DFT results

When Sc₂Se₂Te [Immm, #71] is calculated with DFT (PBEsol), the average volume per atom is 25.8 Å3/atom.
In the lab, unstrained Ge (4-layer polytype, P63/mmc) shows a highest zone-centre phonon of 299 cm⁻¹ (powder, Raman). We ran DFT-LDA on hexagonal-diamond germanium (under uniaxial strain of +2% in the [11̄00] direction) (remark: without LO-TO splitting) and found that its top zone-centre optical mode is 291 cm-1.
When ZrHfS₃Te [Cm, #8] (-1.5% equibiaxial strain in (100)) is calculated with r2SCAN+D3(BJ), the D(E) averaged from about 0.2 eV below to about 0.2 eV above E_F is 0.082 states/eV per atom, the energy relative to the unstrained structure is 5.131 meV per atom and the mean in-plane stress σ_∥ (positive = tensile) is -2.151 GPa.
Experiment gives MgZn2O3 (alloy, P63mc) a band gap of 3.99 eV (film, optical transmission). We ran DFT (PBEsol) on MgZn2O3 [Cmc21] and found that its computed direct band gap is 1.341 eV.